Computed values

Q: What does HSE06@PBE give for TlCl in No. 63?
A: The computed direct band gap is 3.019 eV.
Experimentally, TlCl (Pm-3m) has a smallest direct gap of 3.42 eV.

Q: What does r2SCAN give for Cs3TiF7 in No. 127?
A: The computed direct band gap is 3.444 eV.

Q: What does HSE06@PBE give for monoclinic In2Ge2O7 (under 5 GPa pressure)?
A: The computed direct band gap is 3.748 eV.
Experimentally, In2Ge2O7 (C2/m) at ambient pressure has a band gap of 4.43 eV.

Q: What does GW (G0W0 from PBEsol) give for VNbO5 in No. 6?
A: The computed direct band gap is 2.787 eV.

Task: estimate the GW (G0W0 from PBEsol) result for HfS2 in No. 122.
Answer: computed direct band gap 3.501 eV

Q: What does PBE0@PBE give for BN in No. 187 (initially P-6m2)?
A: The computed direct band gap is 6.525 eV.
When BN (hexagonal (layered), P63/mmc) is measured, the smallest direct gap is 6.42 eV (film, 300 K, photocurrent excitation spectroscopy).

Task: estimate the PBE0 result for tetragonal PbTiO3 in P4mm.
Answer: computed direct band gap 4.611 eV

Task: estimate the GLLB-SC result for ordered Ge1.5Si1.5N4 in No. 6.
Answer: computed direct band gap 4.934 eV

Task: estimate the PBE result for In2AlP3 in No. 156 (lattice fixed to that of In2GaP3).
Answer: computed direct band gap 1.057 eV

Q: What does GW (G0W0 from PBE) give for Zr3GeO8 in No. 121?
A: The computed direct band gap is 5.742 eV.

Q: What does r2SCAN+rVV10 give for NiPS3 in C2/m?
A: The computed direct band gap is 1.662 eV.
As measured, it has a band gap of 1.6 eV.

Task: estimate the HSE06@PBE result for Ba3ZrSn2O9 in No. 123 (under 6 GPa pressure).
Answer: computed direct band gap 3.879 eV

Q: What does PBEsol give for KGeI3 in R3m?
A: The computed direct band gap is 0.437 eV.

Task: estimate the PBEsol0 result for BiSbTe3 in No. 11.
Answer: computed direct band gap 0.925 eV

Task: estimate the HSE06@PBE result for SrH2 in No. 225.
Answer: computed direct band gap 4.047 eV

Q: What does PBE give for Sn2BiTaO6 in No. 25?
A: The computed direct band gap is 1.675 eV.